First-principles data

[r2SCAN] Li4PaAgSi3 (Pmm2, no. 25): ρ = 5.18 g/cm^3, signed distance to the hull of all other phases (positive above) = 45 meV per atom, atomisation energy per atom = 3.58 eV/atom, total DOS at the Fermi energy = 0.36 per eV per atom
[r2SCAN] Sr2AlAsO6 (Fm-3m, no. 225): electron band mass = 0.32 mₑ
[r2SCAN] Cu3FeS8 (R-3, no. 148): ρ = 4.55 g/cm^3, signed distance to the hull of all other phases (positive above) = 21 meV per atom, atomisation energy per atom = 3.59 eV/atom, total DOS at the Fermi energy = 0.36 per eV per atom; vs experimental value: Cu3FeS8 (fukuchilite, pyrite group, Pa-3): density 4.8 g/cm³ (calculated from X-ray cell)
[r2SCAN] cubic inverse perovskite Ca3GeO: calculated direct band gap = 0.25 eV; vs experimental value: Ca3GeO (Imma): band gap 0.8 eV (powder, diffuse reflectance)
[HSE06+D3] Cd2HfCl6 (P-1, no. 2): atomic volume = 25.3 Å^3/atom
[r2SCAN+rVV10] RbNa2Ag3Sb2 (R-3m, no. 166): net magnetic moment μ = 0.00 μ_B/atom
[r2SCAN] Na6SnSb (P-6m2, no. 187) (remark: the magnetic order is undecided): absolute value of the spin polarization at E_F = 41 %
[r2SCAN+rVV10] K2PoI6 (Fm-3m, no. 225): ΔE_f = -0.87 eV/atom